Formula  Space group  System  Functional  Result  experiment
LaCu2  P6/mmm  -  PBE+D3(BJ)  density of states within about 0.2 eV of the Fermi energy 0.626 states/eV per atom; avg. Fermi velocity v_F 5.274 10⁵ m/s  -
B1 HfN  -  +2% uniaxial strain along [001]  PBEsol  lowest optical phonon frequency at Γ (imaginary shown as negative) 447.1 cm⁻¹; ρ_ab (phonon-limited, 300 K) 11.25 μΩ-cm; e-ph resistivity at 300 K (I ∥ c) 14.32 μΩ-cm; electron-phonon coupling strength λ 0.766; electron mean free path at 300 K 5.606 nm  unstrained HfN (Fm-3m): resistivity 33 μΩ cm (295 K, handbook value); unstrained HfN (cubic, Fm-3m): resistivity 33 μΩ cm (298 K)
wurtzite BeSe  -  -  PBE+D3(BJ)  directional harmonic mean hole mass ⟨1/m_h*⟩⁻¹ 0.443 mₑ  -
c-BAs  -  -  optB88-vdW  computed VBM–CBM gap 1.3 eV  band gap 1.82 eV (cubic (zinc blende), single crystal, 300 K, UV-visible absorption)